First-principles data

- NiAs-type barium monoxide: AM05 (remark: without LO-TO splitting) highest Γ-point phonon frequency 426 cm^-1 [experiment: BaO (Fm-3m): highest zone-centre phonon 146 cm⁻¹ (infrared TO mode)]
- Cs4RbCuO2S (P4/mmm, No. 123): mBEEF average electron effective mass 0.67 mₑ
- Mg4SSe2Te (Pmm2): HSE06 lowest Γ-point phonon frequency excluding acoustic modes (imaginary reported as negative) 52.86 cm^-1
- Au2GeSb (R-3m): HSE06 mean atomic volume 21.1 Å³ per atom
- intermetallic ZrTiPd (Cmcm, No. 63): PET-OMat-S (machine-learned potential) transverse elastic wave velocity in the polycrystal 2.318 km s⁻¹, Debye temperature Θ_D from the average sound velocity 294.8 K
- intermetallic Ta2W7 (P-3m1, No. 164): EAM (force field) mean atomic volume 16.2 Å³ per atom
- Sr3V2O8 (R-3m), -3.6% biaxial strain in the (0001) plane, other dimensions held: HSE06 calculated minimum direct band gap 5.535 eV [experiment: unstrained Sr3V2O8 (R-3m): band gap 3.45 eV (powder, 295 K, UV-visible diffuse reflectance)]
- VMoCu2Al2 (P4mm): r²SCAN+SOC calculated energy band gap 0.00 eV
- intermetallic Mn5Al2 (C2/m, No. 12), at 6 GPa: CHGNet 0.3.0 (machine-learned potential) mean atomic volume 11.4 Å³ per atom
- RbCdSbBr3Cl3 (P1, No. 1): PBE0+SOC calculated minimum direct band gap 4.404 eV
- molybdenum tantalum aluminum carbide (MoTaAlC) (P-6m2, No. 187): MACE-MPA-0 (machine-learned potential) (remark: without LO-TO splitting) highest Γ-point phonon frequency 478 cm^-1
- TiSnS3Se (Cm, No. 8): optB88-vdW density of states N(E) averaged over approximately E_F ± 0.2 eV 0.221 states/eV per atom
- Lu2CN2O2 (P6_3/mmc, No. 194): r2SCAN (remark: without LO-TO splitting) highest Γ-point phonon frequency 2239 cm^-1
- CaZr2Co2 (I4/mmm): PBEsol mean atomic volume 19.3 Å³ per atom
- 2H-silicon carbide (P6_3mc, No. 186): M08-SO calculated energy band gap 5.42 eV [experiment: band gap 3.2 eV (2H)]
- ZnBAlS4 (I-4, No. 82): PBEsol second-order elastic constant C13 58.15 GPa, second-order elastic constant C33 91.49 GPa, second-order elastic constant C44 51.38 GPa, Poisson's ratio (Hill) 0.283, longitudinal wave velocity of the polycrystalline aggregate 6.059 km s⁻¹, transverse elastic wave velocity in the polycrystal 3.334 km s⁻¹